{"compound": "bismuth copper oxyselenide", "space_group": "P4/nmm, No. 129", "measured": "bulk modulus 83 GPa (powder, synchrotron XRD in diamond anvil cell)", "method": "r2SCAN meta-GGA", "bulk modulus [GPa]": 86}
{"compound": "Sr3SnI2", "space_group": "C2/c", "method": "derived from AMSET without the carriers' screening of phonons (r2SCAN's bands fitted to HSE06's, with spin-orbit coupling), and from the phonons' Boltzmann equation (r2SCAN+rVV10)", "peak figure of merit with electrons at 900 K for the lattice scaled from 300 K": 1.78}
{"compound": "beryllium sulfide", "space_group": "P42/mnm, No. 136", "method": "r2SCAN+rVV10 with the gap of HSE06, with independent particles", "highest principal long-wave refractive index": 2.20, "energy of the single oscillator that stands for its dispersion [eV]": 8.6}
{"compound": "KCoMn2O6", "space_group": "P-31m, No. 162", "method": "r2SCAN+U", "density [g/cm³]": 3.77, "energy above competing phases [meV/atom]": -46}
{"compound": "ordered Cd0.75Zn0.25Se", "space_group": "P-43m, No. 215", "method": "HSEsol", "static dielectric constant": 9.3}
{"compound": "Cu2TiTe3", "space_group": "Pmmn, No. 59", "method": "r2SCAN+rVV10", "formation energy [eV per atom]": -0.43}
{"compound": "Ni5Cu3Be4ZnAl", "space_group": "P4mm", "method": "r2SCAN meta-GGA", "volume [Å³ per atom]": 10.1}
{"compound": "3R-molybdenum ditelluride", "space_group": "R3m, No. 160", "method": "r2SCAN+rVV10", "magnetic moment [μB per atom]": 0.00}